First-principles data

## V4WRu (space group P4/mmm)
DFT (PBEsol) results
mean atomic volume: 13.4 A^3/atom

## Pb4Sn4Se5STe2 (space group Fmm2)
BEEF-vdW results
mean atomic volume: 31.3 A^3/atom

## Si4C3Ge (space group Pm)
DFT (PBEsol) results
mean atomic volume: 12.3 A^3/atom

## Y4Ni6TlInGe8 (space group I-42m)
HSE06 hybrid DFT results
mean atomic volume: 17.2 A^3/atom

## TaMoIr4Co2 (space group Pm)
HSE06 hybrid DFT results
mean atomic volume: 13.5 A^3/atom

## Cd2Zn3SSe4 (space group C2)
DFT (PBEsol) results
mean atomic volume: 23.8 A^3/atom

## WRh3 (space group P63/mmc)
PET-OMAD-S (machine-learned potential) results
mean atomic volume: 13.9 A^3/atom
measured: volume 14.00 Å³/atom (diffraction)

## Cs2GeF2BrCl3 (space group Fmm2)
HSE06 hybrid DFT results
mean atomic volume: 30.7 A^3/atom

## Ag2Cu7 (space group R-3)
PET-OMat-S (machine-learned potential) results
mean atomic volume: 13.2 A^3/atom

## NdIrInAl4 (space group P4/mmm)
SevenNet-l3i5 (machine-learned potential) results
mean atomic volume: 19.7 A^3/atom

## MgInAsSe (space group R3m)
SOGGA results
mean atomic volume: 27.2 A^3/atom

## PtTeS4 (space group P-1)
rVV10 results
mean atomic volume: 22.6 A^3/atom

## Ni7PdSe8 (space group P-3m1)
DFT (PBEsol) results
mean atomic volume: 15.2 A^3/atom

## Ru2B3C (space group Fmm2)
DFT (PBEsol) results
mean atomic volume: 8.7 A^3/atom

## BeCdSnSiP4 (space group I-4)
PET-OMat-S+D3(BJ) (machine-learned potential) results
mean atomic volume: 20.3 A^3/atom

## La5YP2As4 (space group C2/m)
PET-OMat-S (machine-learned potential) results
mean atomic volume: 28.2 A^3/atom

## stannite CuZn2InS4 (space group I-42m)
DFT (PBEsol) results
mean atomic volume: 20.0 A^3/atom

## Sr4Ag2Cu2Bi3As (space group Imm2)
DFT (PBEsol) results
mean atomic volume: 26.9 A^3/atom

## PtNiCu6 (space group C2/m)
MACE-MPA-0 (machine-learned potential) results
mean atomic volume: 12.4 A^3/atom

## PdCu5Zn6 (space group Cmmm)
r2SCAN meta-GGA results
mean atomic volume: 12.7 A^3/atom

## Sc3RuGa2AlZn2 (space group Amm2)
r2SCAN meta-GGA results
mean atomic volume: 17.4 A^3/atom

## Nb3Mo3PbSi (space group R3)
HSE12 results
mean atomic volume: 16.5 A^3/atom

## BaSrNi4Zn6 (space group Amm2)
r2SCAN meta-GGA results
mean atomic volume: 17.4 A^3/atom

## Si6CGe5 (space group C2)
DFT (PBEsol) results
mean atomic volume: 18.9 A^3/atom